Computed values

- ordered Mg₀.₂₅Zn₀.₇₅O (space group Amm2), uniaxially strained by -2% along [010]: HSE06@PBE theoretical band gap 2.97 eV [experiment: Mg0.25Zn0.75O (alloy, P63mc): band gap = 3.83 eV (film, optical absorption)]
- Mo₂S₅SeTi (space group P3m1): DFT (LDA) theoretical band gap 0.00 eV
- B33 PtZr: DFT-PBEsol density of states within about 0.2 eV of the Fermi level 0.440 states/eV per atom, mean Fermi velocity 4.326 10⁵ m/s, Drude plasma energy (mean over directions) 3.784 eV, resistivity times mean free path, ρλ (mean over directions) 18.42 10⁻¹⁶ Ω m²
- MgN₂Zn₂ (space group P-3m1): DFT-r2SCAN theoretical band gap 0.56 eV
- FeNi₄Pt₂ (space group R-3m), biaxially strained by -2.4% in the (0001) plane: DFT-PBE density of states within about 0.2 eV of the Fermi level 1.317 states/eV per atom, spin polarisation near the Fermi level -71.92 %, largest spin moment on one atom 2.847 μB, energy relative to the unstrained cell 20.71 meV/atom, mean in-plane stress, positive in tension -11.61 GPa
- LaYO3 (space group P3m1), at 7.5 GPa: DFT-PBEsol change in volume -5.123 %
- MgNbO₆Ta (space group P-42₁m), (100)-plane biaxial strain: +3%, cell clamped out of plane: DFT-PBEsol theoretical band gap 2.26 eV
- ordered AlTe₀.₅Se₀.₅ (space group R3m): PBE+D3(BJ) (remark: doubtful) mean electronic relative permittivity 7.741, long-wavelength refractive index (mean over directions) 2.782